Calculated properties

SiO2 (silica) in P1 / DFT-LDA / calculated band gap 5.69 eV [measured: SiO2 (amorphous, fused silica): band gap 9.0 eV (298 K)]
NpCuPO in P4/nmm / SCAN+rVV10 / DOS within ~0.2 eV of EF 1.319 states/eV per atom / spin polarisation in the vicinity of the Fermi level 95.34 % / largest atomic spin magnetic moment 3.368 μ_B
IrNi5 in P-62m, under 4 GPa / HSEsol / calculated band gap 0.00 eV
CdNi2Br6 in P-31m / HSE06 hybrid DFT / magnetic moment per atom 0.44 μB/atom
Ti6TlInN2 in P4/mmm / r2SCAN meta-GGA / formation energy from the elements -0.93 eV/atom
FeCo in Pnma, fixed TiCo cell / HSE06 hybrid DFT / magnetic moment per atom 2.56 μB/atom [measured: unstrained FeCo (phase not stated): saturation moment per atom 2.4 μB (293 K)]
NaLaZr2O6 in P4/mmm / DFT (PBEsol) (remark: doubtful) / harmonic mean of the directional hole effective masses 1.653 m0
CsCdCoH6 in P312, under 3 GPa / DFT (PBEsol) / conduction-band effective mass 0.90 m0
Rb3NiO2 in P42/mnm, in the ferromagnetic phase / DFT (PBEsol) / mean atomic volume 23.5 Å³/atom
Cs2Mg2Zn6As3P3 in Fmm2, Fmm2 chemical order, 57% hetero-pairs / WC (remark: doubtful: it includes the strain energy of another functional's geometry) / relative energy taking the C2 atomic ordering with 73% unlike-species pairs as zero -7.374 meV per atom
CdMnSe2 in Cm, biaxially strained by -0.8% in the (001) plane / r2SCAN meta-GGA / largest atomic spin magnetic moment 4.378 μ_B / E_strain 0.931 meV per atom / average in-plane stress (σxx + σyy)/2 (tensile > 0) -0.676 GPa
ZnCdSe4 in P21/c, applied [001]–[010] shear of +6.75% / CAM-B3LYP / calculated band gap 4.24 eV
Sr3SnH2 in Cmcm / r2SCAN+rVV10 / formation energy from the elements -0.73 eV/atom
HfTiGe in P4/nmm, fixed HfTiSi cell / HSE06 hybrid DFT / DOS within ~0.2 eV of EF 0.524 states/eV per atom
La2NiCu in Amm2 / r2SCAN meta-GGA / DOS within ~0.2 eV of EF 0.937 states/eV per atom / mean magnitude of the group velocity on the Fermi surface 3.331 10⁵ m/s
Sr2Cu2O5 in Pbam, +1.2% uniaxial deformation along [100] / HSE06 hybrid DFT (remark: doubtful) / calculated direct gap Eg,dir 0.779 eV
In5AlAs2P4 in P1 / r2SCAN meta-GGA / calculated band gap 1.15 eV
Nb2Co4Pt3 in P-3m1 / r2SCAN meta-GGA (remark: doubtful: the cell is unstable against strain in DFT) / bulk modulus B 217 GPa
Zn2Pb2As3P in C2 / r2SCAN meta-GGA / D_calc 6.413 g/cm³ / ⟨dNN⟩ 2.474 angstrom / a 13.30 angstrom / b 5.903 angstrom / c-axis length 5.888 angstrom / β angle of the conventional unit cell 116.3 deg
Sr2CuPd3P4 in P-4m2, biaxially strained by +1.5% in the (001) plane / PBEsol+DMFT / largest long-lived d-shell local moment in the paramagnetic state 0.033 μ_B / highest instantaneous on-site magnetic moment of the d electrons 0.800 μ_B / quasiparticle mass enhancement factor m*/mb 1.017
MnNiAl2 in P4/mmm / MS0 / DOS within ~0.2 eV of EF 0.355 states/eV per atom / mean magnitude of the group velocity on the Fermi surface 5.481 10⁵ m/s / spin polarisation in the vicinity of the Fermi level -24.45 % / largest atomic spin magnetic moment 2.410 μ_B
Ni2CuAl5 in Imm2, fixed Ni2AgAl5 cell / BEEF-vdW / DOS within ~0.2 eV of EF 0.456 states/eV per atom
ScHfNO2 in I212121 / WC / calculated direct gap Eg,dir 2.626 eV
Ir (iridium) / GFN1-xTB (tight binding) / mean atomic volume 15.3 Å³/atom [measured: volume 14.15 Å³/atom (diffraction)]